First-principles data

At the r2SCAN meta-GGA level, RbBrO3 (space group R3m) shows a V/N of 18 Å3/atom. According to r2SCAN, from the optical spectrum, PtSbS (space group P2_13, cubic) has an ωp,intra of 2.65 eV. According to r2SCAN meta-GGA, sulvanite-type Cu3VSe4 has a ρ_calc of 5.32 g/cm^3, a signed distance to the hull of all other phases (positive above) of -126 meV atom⁻¹ and an atomization energy per atom of 3.88 eV per atom. At the r2SCAN+rVV10 level, Pb4SeBr6 (space group Cm, monoclinic) shows a ρ_calc of 6.82 g/cm^3 and an atomization energy per atom of 3.14 eV per atom. In experiments on Pb4SeBr6 (orthorhombic, Imm2), the density is 6.886 g/cm³ (X-ray density). According to r2SCAN meta-GGA, Pa3Co3Sb4 (space group I-43d, cubic) has an E_f of -0.7 eV per atom. According to r2SCAN+rVV10, AlS (space group R3m, rhombohedral) has a V/N of 22 Å3/atom. At the r2SCAN meta-GGA level, defect chalcopyrite ZnIn2Te4 shows a V/N of 34 Å3/atom. According to DFT (PBEsol), NbP (space group P6_3/mmc, hexagonal) has a logarithmically averaged phonon energy ħω_log of 22.5 meV and an electron–phonon coupling constant times mean square phonon energy of 275 meV². At the r2SCAN+rVV10 level, MgMnI6 (space group R3, rhombohedral) shows a mh* along the heaviest direction of 1.74 m₀, a vertical energy spacing from the valence band edge to the next band below of 0.05 eV, a smallest vertical gap to the next band up among states near the conduction band edge of 0.09 eV and a minimum VB1–VB2 splitting over states near the VBM of 0.00 eV. At the DFT (PBEsol) level, LiSnBr3 (space group R3c, rhombohedral) shows a net spin moment of 0.0 Bohr magnetons per atom. At the HSE06 hybrid DFT level, PbWO4 (space group P2/c) shows a high-frequency dielectric constant of 4.39, a minimum optical phonon frequency at q = 0 of 32 cm-1 and an ω_max(Γ) with LO–TO splitting of 948 cm-1. Measurements on PbWO4 (I41/a) find an electronic permittivity of 4.3 (single crystal, in the basal plane, 293 K, infrared reflectivity oscillator fit). At the r2SCAN+rVV10 level, ThNCl (space group P4/nmm, tetragonal) shows a maximum zone-center phonon frequency without the nonanalytic correction of 575 cm-1, a position of the strongest Raman peak between 120 and 400 cm⁻¹ of 392 cm-1, a differential Raman cross-section per unit volume of the most intense peak between 120 and 400 cm⁻¹ of 338.1 10⁻⁹ per cm and steradian, a combined scattering efficiency of all Raman peaks from 120 to 400 cm⁻¹ (longitudinal optical phonons omitted) of 646.1 10⁻⁹ per cm and steradian and a Raman area ratio A_peak/A_total (strongest peak within 120–400 cm⁻¹ over full spectrum) of 41 %. At the r2SCAN+D4 level, monoclinic YO(OH) shows a net spin moment of 0.0 Bohr magnetons per atom. According to r2SCAN meta-GGA, Li4(BH4)Cl3 (space group Cc, monoclinic) (remark: without LO-TO splitting) has a top zone-centre optical mode of 2480 cm-1. At the r2SCANh level, Be4P2Se (space group I-4m2, tetragonal) shows a net spin moment of 0.0 Bohr magnetons per atom. At the r2SCAN meta-GGA level, ZnTe shows a DOS effective mass of electrons mde of 0.116 m₀, a lightest principal electron mass of 0.121 m₀, a m*e along the heaviest axis of 0.121 m₀, a vertical energy gap from the conduction band edge to the next band up of 3.01 eV, a m*_DOS,h of 1.559 m₀ and a smallest principal effective mass of holes of 0.503 m₀. Experiment gives ZnTe (F-43m) an electron mass of 0.122 m_e (cubic) and a hole mass of 0.68 m_e (zincblende, 300 K). At the r2SCAN with independent particles and HSE06's gap level, Sn3BrF5 (space group P2_1/c, monoclinic) shows an α(589 nm) of 0.00 per μm. According to r2SCAN+rVV10, UTeO5 (space group Imma, orthorhombic) has a ρ_calc of 6.55 g/cm^3, a signed distance to the hull of all other phases (positive above) of 141 meV atom⁻¹ and an atomization energy per atom of 5.49 eV per atom. Measurements on UTeO5 (schmitterite, Pbcm) find a density of 6.916 g/cm³ (X-ray density from cell). At the vdW-DF3-opt2 level, AgNb3S6 (space group P-62m, hexagonal) shows a ρ_calc of 4.76 g/cm^3, a signed distance to the hull of all other phases (positive above) of 34 meV atom⁻¹ and a D(EF) of 0.60 per eV per atom. According to r2SCAN+rVV10, KNaTl2Se4 (space group I422, tetragonal) has a ρ_calc of 6.03 g/cm^3, a signed distance to the hull of all other phases (positive above) of 17 meV atom⁻¹ and an atomization energy per atom of 2.93 eV per atom. According to DD-r2SCANH with spin-orbit coupling, LiW2N4H3 (space group R3m, rhombohedral) has a calculated band-gap energy of 1.5 eV. According to HSE06 hybrid DFT, BiNbO4 (space group Pnna) (remark: without LO-TO splitting) has a top zone-centre optical mode of 907 cm-1. In the lab, it shows a highest zone-centre phonon of 894 cm⁻¹ (powder, Raman scattering at room temperature). According to the Bethe-Salpeter equation (on r2SCAN's bands), SnBr2 (space group Pnma, orthorhombic) has a BSE binding energy of the lowest singlet exciton of 0.289 eV and an exciton singlet–triplet splitting of 143.3 meV. At the r2SCAN meta-GGA level, Cs2TlBi (space group Fm-3m, cubic) shows a high-frequency dielectric constant of 27.16. According to r2SCAN+rVV10, RbK2CuS2 (space group C2/c, monoclinic) has a V/N of 31 Å3/atom. At the r2SCAN+rVV10 level, BaMnSbF (space group P4/nmm, tetragonal) shows a maximum on-site magnetic moment of 4.17 μ_B, a μ0M of 0.00 T and an E(lowest non-FM order) − E(FM) of -328 meV per magnetic atom. Measurements on it find an ordered moment of 3.66 μB (for Mn, at 4 K, by neutron diffraction, on a powder). According to r2SCAN+rVV10, KHgBi (space group R3m, rhombohedral) has a net spin moment of 0.0 Bohr magnetons per atom. At the DFT (PBEsol) level, Ti3Se4S2 (space group P-3m1, trigonal) shows a net spin moment of 0.0 Bohr magnetons per atom. At the r2SCAN meta-GGA level, Zr2TiTaP2 (space group Immm, orthorhombic) shows a net spin moment of 0.0 Bohr magnetons per atom. According to r2SCAN+rVV10 with independent particles and HSE06's gap, GeS (space group C2/m, monoclinic) has an ε∞ (IPA) of 7.49, a polarization anisotropy of the absorption onset of 0.35 eV, a maximum theoretical power conversion efficiency (PCE) of a solar absorber layer 500 nm thick of 12.9 % and an α(589 nm) of 0.53 per μm. In the lab, GeS (Pnma) shows an electronic permittivity of 14.8 (along c). According to r2SCAN meta-GGA, Ca2WO5 (space group Pna2_1, orthorhombic) has a net spin moment of 0.0 Bohr magnetons per atom. At the HSE06 hybrid DFT level, LaCd3N3 (space group P6_3/m, hexagonal) shows a calculated band-gap energy of 0.5 eV.